Calculated properties

| Compound | Symmetry | measured | Functional | Cell volume per atom [Å³/atom] |
|---|---|---|---|---|
| Sc2BiS | R-3m | - | r²SCAN | 21.9 |
| ScCoH6 | R-3m | - | r²SCAN | 6.4 |
| wurtzite MgTe | - | volume = 33.00 Å³/atom (diffraction) | r2SCAN+rVV10 | 33.4 |
| ordered Ta₀.₅Nb₀.₅N | P3m1, trigonal | - | r²SCAN | 10.8 |
| Ba₆Ga₂O₃N₄ | P-1, triclinic | - | r²SCAN | 20.7 |
| RuTe2 | Pa-3 | volume = 21.75 Å³/atom (diffraction) | r²SCAN | 22.3 |
| BaZnPbSb | I4/mmm | - | r2SCAN+rVV10 | 31.0 |
| ZnSb2 | I-42d | - | r2SCAN+rVV10 | 32.5 |
| AlGe₈Sb | Pmn2₁, orthorhombic | - | r2SCAN+rVV10 | 23.9 |
| CsCr₃O₈ | Pnma, orthorhombic | volume = 15.12 Å³/atom (diffraction) | r2SCAN+U | 15.5 |
| AlSiPN4 | R-3 | - | r²SCAN | 10.5 |
| WMoSe₂S₂ | P-3m1, trigonal | - | HSE06+D3 | 17.8 |